WRh$_{2}$Cu intermetallic (space group I4/mmm), (100) surface, 7.7 Å film by r2SCAN -> surface energy 2.8 J/m²
Y$_{3}$NiCu$_{2}$Al$_{3}$ intermetallic (space group P$\bar{6}$2m), (10$\bar{1}$0) surface, 12.0 Å film by r2SCAN -> surface energy 1.5 J/m²
CrSbS3 (space group Pnma), P substituting for S (next to 2 Cr and 1 Sb), 1 in 24 by PBEsol -> theoretical widest gap near the Fermi level 0.251 eV, theoretical gap between filled and empty levels 0.000 eV; vs observed: undoped CrSbS3 (Pnma): band gap = 0.9 eV (resistivity against temperature)
Ta7Rh6 (space group R-3m), (10-11) surface, 13.3 Å film by HSE06 -> theoretical band gap 0.0 eV